Simulation summary

formula  space group  case  expt.  functional  result
LaAu  Cmcm, No. 63  -  -  DFT (PBEsol)  average volume per atom 26.6 Å³/atom
HfTaC2  P4/nmm, No. 129  -  -  DFT (PBEsol)  lowest Γ-point phonon frequency excluding acoustic modes (imaginary reported as negative) 112.3 cm⁻¹; basal-plane ρe-ph at 300 K 21.89 μΩ-cm; c-axis electron-phonon resistivity at 300 K 23.49 μΩ-cm; electron-phonon coupling strength λ 0.557; mean free path of electrons at 300 K 6.236 nm
ordered In0.5Al0.5P  P-4m2, No. 115  on the lattice of GaAlP2  -  DFT (PBEsol)  average distance from each atom to its closest neighbor 2.343 Å; average distance from the In site to its 4 nearest neighbors 2.431 Å
TaTiMo  P3m1, No. 156  -  -  DFT (PBEsol)  lowest Γ-point phonon frequency excluding acoustic modes (imaginary reported as negative) 164.5 cm⁻¹; basal-plane ρe-ph at 300 K 31.61 μΩ-cm; c-axis electron-phonon resistivity at 300 K 19.79 μΩ-cm; electron-phonon coupling strength λ 0.660; mean free path of electrons at 300 K 3.718 nm
RhCuAg2  P4/mmm, No. 123  -  -  PET-OMat-S (machine-learned potential)  K0 129 GPa
ZnIn2  Fm-3m, No. 225  -  -  DFT (PBEsol)  average volume per atom 22.9 Å³/atom
cadmium chloride  R-3m, No. 166  -  -  PBE+D3(BJ)  lowest Γ-point phonon frequency excluding acoustic modes (imaginary reported as negative) 125.1 cm⁻¹; Tr(κL)/3 at 300 K 2.237 W/mK; lattice thermal conductivity perpendicular to the c axis at 300 K 2.972 W/mK; average lattice thermal conductivity of the isotopically pure crystal at 300 K 2.251 W/mK
magnesium oxide  -  -0.8% uniaxial strain along [001]  unstrained MgO (rock salt, Fm-3m): density 3.584 g/cm³ (298 K, X-ray density)  DFT (PBEsol)  volumetric mass density 3.603 g/cm³; average distance from each atom to its closest neighbor 2.088 Å; shortest bond length from O to its first coordination sphere 2.088 Å; d_max from O to its first coordination shell 2.109 Å; mean transverse normal strain 0.191 %
rock-salt strontium sulfide  Fm-3m, No. 225  at 6 GPa  SrS (NaCl structure, Fm-3m) at ambient pressure: smallest direct gap 4.83 eV (2 K, at X)  r2SCAN meta-GGA  calculated smallest direct gap 3.177 eV
LiAg3Br4  Pm-3m, No. 221  -  -  r2SCAN+D3(BJ)  CBM effective mass 0.23 m0
zinc selenide  -  -1% biaxial strain in the (111) plane  -  PET-OMat-S+D3(BJ) (machine-learned potential)  strain energy Es 1.797 meV atom⁻¹; mean in-plane stress (negative in compression) -1.300 GPa
hexagonal zinc sulfide  -  at 4 GPa  ZnS (P63mc) at ambient pressure: shear modulus 33.3 GPa (single crystal), Young's modulus 87.3 GPa (single crystal), C11 122 GPa (single crystal, ultrasonic), C12 60 GPa (single crystal, ultrasonic), C13 45 GPa (single crystal, ultrasonic)  DFT (PBEsol)  Hill shear modulus 33.05 GPa; Hill Young's modulus EH 89.00 GPa; C11 142.6 GPa; C12 78.61 GPa; C13 64.15 GPa
scandium trialuminide  Pm-3m, No. 221  on the lattice of RhAl3  unstrained ScAl3 (L12 ordered cubic, Pm-3m): bulk modulus 91.5 GPa (298 K)  r2SCAN meta-GGA  K0 182 GPa
TaGeSi  P4/nmm, No. 129  -  -  DFT (PBEsol)  DOS within ~0.2 eV of EF 0.272 states/eV per atom; free-carrier plasma energy averaged over all directions 5.523 eV; basal-plane Drude plasma energy ħω_p 5.907 eV; ħω_p,c 4.664 eV; (ρλ)_avg over directions 13.56 10⁻¹⁶ Ω m²; ab-plane ρ × λ 12.31 10⁻¹⁶ Ω m²
Al6PN5  P31m, No. 157  -  -  PET-OMAD-S (machine-learned potential)  average volume per atom 11.7 Å³/atom
ordered In0.25Ga0.25Al0.5N  I-4, No. 82  -  -  DFT (PBEsol)  calculated bandgap 2.05 eV